Computed values

According to r²SCAN, Bi3LaO4S2 [Pm, no. 6] has a volume of 18.6 Å³ per atom.
At the optB86b-vdW level, Bi2ClF [C2/m, no. 12] shows a volume of 25.8 Å³ per atom.
At the PBE level, Rb2Sn2Te3 [I213, no. 199] shows a volume of 51.8 Å³ per atom.
According to r2SCAN+rVV10, MgTe3 [Im-3m, no. 229] has a volume of 29.4 Å³ per atom.
At the r2SCAN+rVV10 level, Al2GaTi [I4/mmm, no. 139] shows a volume of 15.5 Å³ per atom.
At the r2SCAN+rVV10 level, indium monofluoride [Cmcm, no. 63] shows a volume of 20.6 Å³ per atom.
According to r2SCAN+rVV10, AgNaTe [P4/nmm, no. 129] has a volume of 25.0 Å³ per atom.
At the HSE06 level, antifluorite magnesium germanide shows a volume of 21.7 Å³ per atom.
According to r²SCAN, Al3B6Mn8 [Cmmm, no. 65] (spin polarisation off) has a volume of 9.1 Å³ per atom.
At the r²SCAN level, NiSeSn [Pca21, no. 29] shows a volume of 18.6 Å³ per atom.
According to HSE06, La(CN2)F [Pmmm] has a volume of 20.6 Å³ per atom.
At the PBEsol level, potassium trisulfide [Cmc21, no. 36] shows a volume of 26.1 Å³ per atom. Experimentally, it has a volume of 27.08 Å³/atom (diffraction).
According to r²SCAN, BiGaO6W [P312, no. 149] has a volume of 12.7 Å³ per atom.
According to r²SCAN, BiO2Tl [R-3m, no. 166] has a volume of 18.2 Å³ per atom.
According to r²SCAN, Al2O7Sn4 [P-3m1, no. 164] has a volume of 19.0 Å³ per atom.
According to r²SCAN, Al2CuNiSi2 [R3m, no. 160] has a volume of 14.1 Å³ per atom.
According to r2SCAN+rVV10, CdI6MgRb2 [Fm-3m, no. 225] has a volume of 39.9 Å³ per atom.
According to r2SCAN+D4, CCl2LaLu [P3m1, no. 156] has a volume of 23.2 Å³ per atom.
At the r2SCAN+rVV10 level, BBeF5 [I212121, no. 24] shows a volume of 12.9 Å³ per atom.
According to r²SCAN, BiO6Sr2V [Cmc21, no. 36] has a volume of 16.5 Å³ per atom.
According to HSE06, HfO6TaY [P21/c, no. 14] has a volume of 12.5 Å³ per atom.
At the r2SCAN+rVV10 level, KTaTe2 [R3m, no. 160] shows a volume of 27.6 Å³ per atom.
According to r2SCAN+rVV10, RbK2Bi [P63/mmc] has a volume of 46.7 Å³ per atom.
At the r2SCAN+rVV10 level, MgS2 [Pnnm, no. 58] shows a volume of 19.2 Å³ per atom.